Calculated properties

vdW-DF predicts that Ca$_3$Ru$_2$Au (P4/mmm, #123) has a calculated band-gap energy of 0.00 eV.
HISS+SOC predicts that Ag$_4$TiTe$_4$ (I$\bar{4}$2m, #121) (-4.5% equibiaxial strain in (110)) has a calculated band-gap energy of 1.52 eV.
r²SCAN+SOC predicts that Ba$_3$Lu$_2$O$_7$ (I4/mmm, #139) (at 6 gigapascals) has a calculated band-gap energy of 0.00 eV.
DFT-LDA gives Al$_2$SiS (I$\bar{4}$2d, #122) a calculated band-gap energy of 1.11 eV.
revM11 predicts that Al$_2$BPAs$_2$ (P3m1, #156) (at 6 gigapascals) has a calculated band-gap energy of 5.62 eV.
HSE gives CsRbAu2O4 (Amm2) (at 1 GPa) a calculated band-gap energy of 3.30 eV.
HSE predicts that BaAl2O4 (C2) has a calculated band-gap energy of 5.62 eV. Experiment gives BaAl2O4 (P63) an optical gap of 6.5 eV (roughly, at 10 K, by ultraviolet excitation spectroscopy, on a powder).
r²SCAN+SOC gives HfNb$_3$PtIn (P1, #1) a calculated band-gap energy of 0.00 eV.
M05-2X predicts that NaInTe$_2$ (I4/mcm, #140) has a calculated band-gap energy of 3.69 eV.
HSE06+D3(BJ) gives Bi2Se2Te (R3m) a calculated band-gap energy of 0.49 eV. Experiment gives Bi2Se2Te (alloy, R-3m) a band gap of 0.25 eV (ARPES at 10-80 K).
TASK predicts that La$_2$TeSeH$_2$ (P$\bar{6}$m2, #187) has a calculated band-gap energy of 2.64 eV.
HSE predicts that Cu3Au2Sn (C2/m) (-3% biaxial strain in the (010) plane) has a calculated band-gap energy of 0.00 eV.
HSE gives CuNb2O6 (P-1) (remark: not the ground state) a calculated band-gap energy of 3.39 eV. In experiments on CuNb2O6 (phase not stated), the band gap is 1.9 eV (powder, p-type, solution combustion synthesis, calcined at 600 C).
PBE0-1/3 predicts that MgBe4S2Se3 (Imm2) has a calculated band-gap energy of 4.73 eV.
HSE predicts that SrMgZnGa$_2$ (I$\bar{4}$m2, #119) (+1.5% biaxial (110) strain at constant perpendicular cell length) has a calculated band-gap energy of 0.00 eV.
r²SCAN predicts that ordered Ba$_{0.5}$Sr$_{0.5}$SeO$_3$ (R$\bar{3}$, #148) has a calculated band-gap energy of 4.72 eV.